DFT results

At the BEEF-vdW level, a neutral tantalum-site vacancy (V_Ta) in rhombohedral TaNbW2C3 (R3m) (pure-element reservoirs, 28-atom supercell) (remark: doubtful: it includes the strain energy of another functional's geometry) shows an energy of formation of 2.57 eV.
At the r2SCAN+SOC level, a hexagonal La6IrSn2(10-10) slab (P-62m) (film 22.0 angstroms in thickness) shows a density of states within about 0.2 eV of the Fermi energy of 0.995 states/eV per atom.
At the SCAN+rVV10 level, the (111) surface of Rh3Sn (Pm-3m) (9.0 Å film) shows a work function of 4.77 eV.
According to HISS, a rhombohedral ordered PbSnS1.5Se0.5(10-10) slab (R-3m) (film 4.8 angstroms in thickness) has an E_vac − E_VBM of 4.95 eV.
According to HSE06 hybrid DFT, the (010) surface of Y6N5F (C2/m) (10.3 Å film) has a work function of 3.07 eV.
According to optB86b-vdW, the (101) surface of Pd4Si (P4/nbm) (9.1 Å film) has a density of states within about 0.2 eV of the Fermi energy of 0.437 states/eV per atom.
At the DFT (PBEsol) level, the (100) surface of Ca3Hf2TaN6 (C2/m) (6.9 Å film) shows a calculated band-gap energy of 0.00 eV.
According to r2SCAN+D3(BJ), a two-dimensional crystal of monoclinic AgBrCl (Cm) (number of layers: 2) has a cleaving energy of 0.27 J m-2.
At the HSE06 hybrid DFT level, monoclinic Sc3HfTiN4 (C2/m) shows a formation energy per atom of -1.76 eV per atom.
At the DFT-LDA level, a tetragonal ScPd4As2(001) slab (P4_2/mnm) (film 6.0 angstroms in thickness) shows a work function of 4.57 eV.
According to rev-vdW-DF2, rhombohedral Y8GaTe4S3 (R-3m) has a density of states within about 0.4 eV of the Fermi energy of 0.398 states/eV per atom.
At the PBEsol+SOC level, rhombohedral Fe6Mn2Co (R-3) shows a net magnetic moment μ of 1.88 μB/atom.
According to DFT (PBEsol), hexagonal CsVI3 (P6_3/mmc) (remark: not the ground state) has a volume of 37.4 Å³ per atom. When it is measured, the volume is 38.72 Å³/atom (diffraction).
At the DFT (PBEsol) level, Ta2NbVO10 (P-4m2) (remark: doubtful) shows a directionally averaged hole effective mass (harmonic mean) of 1.618 m₀.
According to r2SCAN meta-GGA, monoclinic La2YBiTe2 (C2) has a theoretical density of 6.869 g/cm^3, a ⟨dNN⟩ of 3.185 Å, an average nearest-neighbor distance around Y (CN = 6) of 3.168 Å and an average nearest-neighbor distance around La (CN = 6) of 3.252 Å.
At the DFT-LDA level, a hexagonal ZrCu2Ga(10-10) slab (P6_3/mmc) (film 3.6 angstroms in thickness) shows a work function of 4.10 eV.
At the HISS+SOC level, a two-dimensional crystal of monoclinic Al2Te5 (C2/m) (1 layer thick) shows an E_vac − E_VBM of 5.45 eV.
At the DFT (PBEsol) level, gold substituting for silver (Au_Ag) in hexagonal AgIn (P6/mmm) (substituted fraction x = 1/18) shows a substitution energy of -0.32 eV.
According to DFT-LDA, the (010) surface of SrZrPdTe3 (P21/m) (8.2 Å film) has an electron affinity (EA) of 4.04 eV.
At the DFT (PBEsol) level, a tetragonal Ta4MoC4(100) slab (I4/m) (film 6.9 angstroms in thickness) shows a calculated band-gap energy of 0.00 eV.
According to MACE-MPA-0 (machine-learned potential), neutral nitrogen in an interstitial position (N_i) in tetragonal ZrPd14Bi (P4/mmm) (pure-element reservoirs, 32-atom supercell) has an energy of formation of 1.64 eV.
At the HSE12 level, a neutral nitrogen-site vacancy (V_N) (site 2 of 4) in triclinic ordered Hf0.375Zr0.625N (P-1) (32 atoms per supercell) shows a density of states within about 0.4 eV of the Fermi energy of 0.259 states/eV per atom.
According to WC, a cubic Rb2RuI6(111) slab (Fm-3m) (film 19.1 angstroms in thickness) has a maximum local spin moment of 1.371 Bohr magnetons.
According to DFT-LDA, tetragonal Mn2Co4ZnIn (P4/mmm) has a calculated band-gap energy of 0.00 eV.